Calculated properties

CuSc3 [Pm-3m, #221] / optB88-vdW / E_form: 0.0 eV/atom
InO3Si [P-31m, #162], uniaxially strained by -3% along [1-100], zero transverse strain / TPSSh / theoretical band gap: 3.2 eV
SrNiSO6 [P312], +1% biaxial strain in the (0001) plane, other dimensions held / DFT (r2SCAN) / direction-averaged hole mass mh (harmonic mean): 2.649 m0 / E(ε) − E(0): 2.343 meV atom⁻¹ / average in-plane stress (tensile positive): 3.733 GPa
tungsten carbide [P4/nmm, #129], +0.75% (100) biaxial strain / DFT-PBEsol / electronic density of states near the Fermi level (within about 0.2 eV): 0.463 states/eV per atom / average band velocity magnitude at EF: 7.342 10⁵ m/s / E(ε) − E(0): 1.946 meV atom⁻¹ / average in-plane stress (tensile positive): 4.153 GPa
Sn7S5SeTe [R3m] / MACE-MPA-0 (machine-learned potential) / E_form: -0.4 eV/atom
chalcopyrite AgGaS2 [I-42d] / DFT (r2SCAN) / V/N: 21 Å³ per atom; vs measured: volume 21.15 Å³/atom (diffraction)
Be2Mg2S3Te [Pmmm, #47] / DFT (r2SCAN) / V/N: 17 Å³ per atom
Li2RuO3 [Immm] / BLYP / electronic density of states near the Fermi level (within about 0.2 eV): 0.490 states/eV per atom / spin polarisation near the Fermi level: -5.89 % / largest on-site spin moment: 0.905 μ_B
Ga3Al2P2Sb3 [I-4m2] / DFT (r2SCAN) / direction-averaged hole mass mh (harmonic mean): 0.156 m0 / VRH shear modulus G: 39.87 GPa / Young's modulus (Voigt–Reuss–Hill average): 99.47 GPa / second-order elastic constant C11: 127.2 GPa / second-order elastic constant C12: 23.31 GPa
C2Si3 [Imma], at 4.5 GPa / DFT (r2SCAN) / V/N: 12 Å³ per atom
SSeSn3Te [Cm, #8] / DFT-PBEsol / bulk modulus: 49 GPa
BaBiCa [P4/nmm, #129] / DFT-PBEsol / E_form: -0.8 eV/atom